Computed values

Within PBEsol, Co₂P [#225] is found to have a mean density of states in a window of roughly ±0.2 eV centred on E_F of 0.516 states/eV per atom, a mean Fermi velocity ⟨v_F⟩ of 4.943 10⁵ m/s, a VRH shear modulus G of 120.2 GPa, a VRH Young's modulus of 310.5 GPa, a c11 of 469.6 GPa and a c12 of 137.1 GPa.
Within SevenNet-l3i5 (machine-learned potential), Hf₅Al₂C₃ [#166] (remark: without LO-TO splitting) is found to have a highest Γ-point phonon frequency of 646 cm⁻¹.
Within PBE, ordered Sc₀.₆Ga₀.₄N [#139] (biaxially strained by +2.4% in the (001) plane, cell otherwise fixed) is found to have an average nearest-neighbor distance of 2.178 Å, a distance from scandium to the closest atom in its first coordination shell of 2.167 Å and a maximum distance from Sc to its first-shell neighbors of 2.319 Å.
InGaNSb [#160] (biaxially strained by +2% in the (0001) plane, cell otherwise fixed) was studied in PBE, where its calculated bandgap energy equals 0.00 eV.
Ta3NbN4O4 [Cm] was studied in WC (remark: doubtful), where its effective mass of electrons equals 1.25 m_0.
Within PBE, LiTi₃O₄ [#65] (under 20 GPa) is found to have a mean density of states in a window of roughly ±0.2 eV centred on E_F of 0.399 states/eV per atom.
Within PBE, ZnSiN₂ [#156] (remark: without LO-TO splitting) is found to have a highest Γ-point phonon frequency of 986 cm⁻¹.
epsilon-Cu3Sn [Pmmn] was studied in LDA, where its unit-cell edge length a equals 4.208 Å, its length of lattice vector b equals 5.386 Å, its c equals 4.734 Å, its crystallographic density D_x equals 9.574 g/cm3, its average nearest-neighbor distance equals 2.566 Å and its distance from copper to the closest atom in its first coordination shell equals 2.533 Å. Experimentally, it has a = 4.32, b = 5.49, c = 4.74 Å (diffraction, on the paper's own axes) and a density of 8.9 g/cm³ (orthorhombic Cu3Ti type).
A sheet of SnS₂ (under an in-plane biaxial strain of +4.5%) was studied in rSCAN, where its directionally averaged hole effective mass (harmonic mean) equals 1.813 m_0, its strain energy equals 41.81 meV per atom and its mean in-plane stress (σ_xx + σ_yy)/2 (negative in compression) equals 3.603 N/m.
Within HSE06@PBE, InGaAl₂O₆ [#146] is found to have a calculated bandgap energy of 4.78 eV.
Within PET-OMAD-S (machine-learned potential), Sn₂GeSiN₄ [#26] is found to have a frequency of the lowest Γ-point optical mode (negative values denote imaginary frequencies) of 57.53 cm⁻¹.
Within r2SCAN+SOC, NbSi₂ [#63] is found to have a mean density of states in a window of roughly ±0.2 eV centred on E_F of 0.379 states/eV per atom.
Within PBE, Ca₃Mg₂ [#127] is found to have a frequency of the lowest Γ-point optical mode (negative values denote imaginary frequencies) of 72.19 cm⁻¹.
Within PET-OMat-S (machine-learned potential), NbNi₉Al₂ [#123] is found to have a V/N of 11.6 Å^3/atom.
Within GW (G₀W₀@PBEsol), wurtzite GaN [#186] (biaxial ε_∥ = +0.8%, (10-10) plane) is found to have a calculated bandgap energy of 2.69 eV. When unstrained GaN (P63mc) is measured, the band gap is 3.39 eV (300 K).
Within PBEsol, ordered Ti₀.₅Zr₀.₅C [#123] is found to have a V/N of 11.4 Å^3/atom.